DFT results

| Formula | Symmetry | Case | Functional | Remark | Heat of formation [eV per atom] | experiment |
|---|---|---|---|---|---|---|
| WVS4 | Pmmn, no. 59 | isolated sheet, thickness 1 layer | optB88-vdW | - | -1.01 | - |
| α-quartz silica | P3121, no. 152 | - | PBE | - | -2.80 | formation enthalpy -910.9 kJ/mol, or -3.147 eV/atom (298 K, Kubaschewski thermochemical tables) |
| YCrO3 | Pnma | - | RPBE | not the ground state; doubtful: it includes the strain energy of another functional's geometry | -2.72 | - |
| Cu3In2AlO6 | C2/m, no. 12 | - | PBE | - | -1.38 | - |